First-principles data

[r²SCAN+rVV10] InSnS3 in P-31m: formation energy = -0.49 eV/atom
[HSE06] Cu2InGaTe4 in I-4: computed least direct gap = 1.21 eV, density = 5.86 g/cm³, energy above competing phases = 4 meV/atom [experimental value: Cu2InGaTe4 (alloy, I-42d): band gap 1.27 eV (film, optical absorption)]
[r²SCAN] Sc3As2Se in Immm: shear modulus = 63 GPa, Young's modulus = 152 GPa
[r²SCAN] CuGa3P2Se2 in P-4m2: density = 4.87 g/cm³, energy above competing phases = 8 meV/atom, cohesive energy = 3.57 eV/atom